Calculated properties

crystal & symmetry & functional & result & experiment \\
\hline
tantalum monosulfide & P-6m2 & vdW-DF3-opt2 & calculated band gap E$_{g}$ 0.00 eV & - \\
Sc$_{4}$Ge$_{2}$O$_{4}$Te & I4/mmm & r2SCAN & volume 15.9 Å3/atom & - \\
TlAu$_{2}$InTe$_{4}$ & I222 & r2SCAN & volume 33.6 Å3/atom & - \\
Be$_{4}$TeO$_{7}$ & P6$_{3}$mc & HSEsol & volume 8.9 Å3/atom & Be4TeO7 (F-43m): volume 9.06 Å³/atom (diffraction) \\